DFT results

Crystal; Symmetry; Case; lab value; Theory; Remark; Result
YCuSi; P-6m2, #187; -; YCuSi (P63/mmc): volume 18.49 Å³/atom (diffraction); r²SCAN; -; cell volume per atom 18.8 Å³ per atom
ZrP2O6F2; -; neutral V(O) center in a sheet, calculated in a cell of 33 atoms; -; HISS; -; "theoretical widest DOS gap near the Fermi level E_F 5.789 eV; theoretical gap between the highest occupied and lowest unoccupied levels 5.789 eV"
Cs2CaClI3; Immm; (010) surface, 15.1 Å film; -; r2SCAN+D3(BJ); -; VBM depth below vacuum 5.74 eV
Sc3Ir2In3; P-62m; (10-10) surface, 19.2 Å film; -; HISS; doubtful; average DOS within approximately ±0.2 eV of the Fermi level 0.452 states/eV per atom
Ti4N; Cmmm, #65; -; -; AM05; -; average DOS within approximately ±0.4 eV of the Fermi level 0.930 states/eV per atom
Sr3TaNbO8; R3m; -; -; HSE06; -; "threshold energy for strong absorption (10 per micrometer) 6.894 eV; R(589 nm) 8.809 %; index of refraction at 589 nm 1.844; imaginary refractive index (589 nm) 0.000; index of refraction at 193 nm 2.329"
InGa3Al2As6; P1, #1; Si(As) center (site 6 of 6), 1 out of 12; -; PET-OMat-S+D3(BJ) (machine-learned potential); -; substitution energy 1.54 eV
ordered BaSn0.5Ge0.5(010) slab; Amm2, #38; 10.3 Å thick film; -; r²SCAN; -; surface formation energy 0.77 J/m2